Calculated properties

CuZr (Cm), -1% biaxial strain in the (001) plane / r2SCAN / volume: 17.2 Å³/atom
RbZnCO₃F (P-6m2) / LDA (remark: doubtful) / hole mass (harmonic mean over directions): 2.318 m_e
Co₂Si (Fm-3m) / PBEsol / volume: 11.8 Å³/atom [expt.: Co2Si (Pnma): volume = 10.89 Å³/atom (diffraction)]
Sr2TiSnO6 (P4/mmm), at 6 GPa / PET-OMAD-S (machine-learned potential) / volume: 12.2 Å³/atom